SnNiZr2 (No. 11)
functional: vdW-DF-C09
remark: doubtful: it includes the strain energy of another functional's geometry
formation energy: -0.44 eV per atom

Au3LiNa2C6 (No. 155)
functional: DFT-HSE06
formation energy: 0.22 eV per atom

Li2O (No. 136), +0.75% uniaxial strain parallel to [100]
functional: DFT-PBEsol
lattice constant c: 3.060 Å
theoretical density: 1.765 g/cm3
average nearest-neighbor distance: 1.890 Å
shortest O–X distance (X in the first shell): 1.890 Å
first-shell O bond distance (max.): 1.909 Å
average transverse strain: -0.357 %
lab value: unstrained Li2O (Fm-3m): density 2013 kg/m³ (298 K)

CaSnN2 (I-42d)
functional: RS-DDH
computed Eg (direct): 2.473 eV
lab value: CaSnN2 (R-3m): band gap 2.3 eV (UV-vis diffuse reflectance)

rhombohedral Bi2Te3 (R-3m), -1.5% uniaxial strain along [11-20]
functional: rev-vdW-DF2
total energy per atom referenced to zero strain: 1.167 meV/atom
uniaxial stress (+ tensile, − compressive): -0.691 GPa

Ag2TiSeTe2 (Cmc21), on the lattice of Ag2SnSeTe2
functional: DFT-PBEsol
lowest q = 0 optical phonon frequency ν_opt (minus sign if imaginary): 26.27 1/cm

tetragonal zircon BiVO4 (I41/amd), +0.75% biaxial strain in the (001) plane
functional: PET-OMAD-S (machine-learned potential)
average volume per atom: 14.4 A^3/atom
lab value: unstrained BiVO4 (I41/amd): volume 14.63 Å³/atom (diffraction)

Al2CaO4 (No. 11), -1.6% biaxial strain parallel to (001)
functional: DFT-r2SCAN
total energy per atom referenced to zero strain: 7.086 meV/atom
mean biaxial stress (tension positive): -7.039 GPa

CrB-type YSi, +0.8% uniaxial strain parallel to [100]
functional: AM05
DOS within ~0.2 eV of EF: 0.535 states/eV per atom
⟨vF⟩: 4.333 10⁵ m/s

La2RhZnC (P4/mmm)
functional: vdW-DF2
formation energy: -0.51 eV per atom

hexagonal ZnTe (No. 186), -1.2% biaxial strain parallel to (0001)
functional: PBEsol on HSE06 bands + spin-orbit coupling
directionally averaged electron mobility at room temperature: 1223 cm²/(V s)
mean electron mobility in the plane of strain at room temperature: 1127 cm²/(V s)
μe at room temperature (⊥ strained plane): 1415 cm²/(V s)
300 K hole mobility μp, avg. over crystal directions: 213.9 cm²/(V s)
in-plane averaged hole mobility μh (strained plane, T = 300 K): 269.1 cm²/(V s)
μh,⊥ (⊥ to strained plane, T = 300 K): 103.5 cm²/(V s)
lab value: unstrained ZnTe (zinc blende, F-43m): hole mobility 100 cm²/(V s) (approximate); unstrained ZnTe (zincblende, F-43m): electron mobility 330 cm²/(V s)

ZnNa2SiSe4 (No. 82)
functional: DFT-r2SCAN
length of lattice vector a: 6.621 Å
lattice constant c: 9.350 Å
theoretical density: 3.689 g/cm3
average nearest-neighbor distance: 2.460 Å